Calculated properties

1. KTa(PO4)2 [C2/m]: r²SCAN+rVV10 V/N 14.4 Å^3/atom
2. Ba2HfO4 [I4/mmm]: HSE06 V/N 16.7 Å^3/atom
3. InSnPS [P3m1]: r²SCAN+rVV10 V/N 27.3 Å^3/atom
4. NaCu$_4$Sb$_2$ [R-3m]: r2SCAN V/N 18.9 Å^3/atom
5. K$_2$TlCl$_3$ [Cmmm]: r2SCAN V/N 30.4 Å^3/atom
6. CaNiZnSi2 [I-4m2]: r2SCAN V/N 16.1 Å^3/atom
7. GeSi$_2$Se$_6$ [P1]: r2SCAN V/N 29.9 Å^3/atom
8. CsAcO$_2$ [R3m]: PBEsol V/N 22.3 Å^3/atom
9. NaTaMoO$_6$ [R3]: r2SCAN V/N 12.7 Å^3/atom
10. HgCl2 [Pnma]: r²SCAN+rVV10 V/N 26.4 Å^3/atom; vs observed: volume = 27.37 Å³/atom (diffraction)
11. NbTe$_4$I [P-1]: r²SCAN+D4 V/N 33.3 Å^3/atom
12. CsAgBr2 [P4/nmm]: r²SCAN+rVV10 V/N 34.6 Å^3/atom; vs observed: CsAgBr2 (Cmcm): volume = 33.86 Å³/atom (diffraction)
13. RbAgTe [Pmma]: HSE06+D3 V/N 34.3 Å^3/atom
14. LuInGaAl [Pmmm]: r2SCAN V/N 19.9 Å^3/atom
15. ZrNi$_3$B [Pm-3m]: PBE V/N 12.2 Å^3/atom
16. CaMgPt2 [P63/mmc]: r2SCAN V/N 19.5 Å^3/atom
17. Cs$_2$Ag$_3$BH$_4$ [P3]: r²SCAN+rVV10 V/N 22.1 Å^3/atom
18. BaGaGeH [P3m1]: r2SCAN V/N 21.3 Å^3/atom
19. NbC [P6$_3$/mmc]: r2SCAN V/N 11.4 Å^3/atom; vs observed: NbC (Fm-3m): volume = 11.16 Å³/atom (diffraction)
20. CuAu-type TiHg: PBEsol V/N 17.9 Å^3/atom; vs observed: volume = 18.29 Å³/atom (diffraction)
21. Dion–Jacobson layered perovskite CsLaNb$_2$O$_7$: HSE06 V/N 15.7 Å^3/atom; vs observed: volume = 15.49 Å³/atom (296 K, diffraction)
22. Lu$_4$RuIr [P4/mmm]: r2SCAN V/N 23.1 Å^3/atom
23. Cs$_2$SiAsP [C2/m]: r²SCAN+rVV10 V/N 33.5 Å^3/atom
24. yavapaiite-type BaGe(PO4)2 [C2/m]: r2SCAN V/N 13.0 Å^3/atom; vs observed: volume = 12.95 Å³/atom (293 K, diffraction)
25. Na$_5$Ir$_2$(HF$_2$)F$_{10}$ [P-1]: r2SCAN V/N 12.9 Å^3/atom
26. Hg$_3$Ta$_2$Se$_4$ [R-3m]: r²SCAN+D4 V/N 24.2 Å^3/atom
27. K$_2$Hg$_3$Sn$_2$F$_{12}$ [C2/m]: r2SCAN V/N 16.9 Å^3/atom
28. Sc$_2$Zn$_5$ [P4/mbm]: r²SCAN+rVV10 V/N 18.3 Å^3/atom
29. ScNi$_4$H$_5$ [I4/m]: r2SCAN V/N 7.1 Å^3/atom
30. trigonal Tl$_2$MoO$_4$: r2SCAN V/N 19.8 Å^3/atom; vs observed: volume = 19.68 Å³/atom (350 K, diffraction)
31. Hf2ReAg [P4/mmm]: r2SCAN V/N 18.6 Å^3/atom
32. Ba$_2$PtHg [Fm-3m]: r2SCAN V/N 31.4 Å^3/atom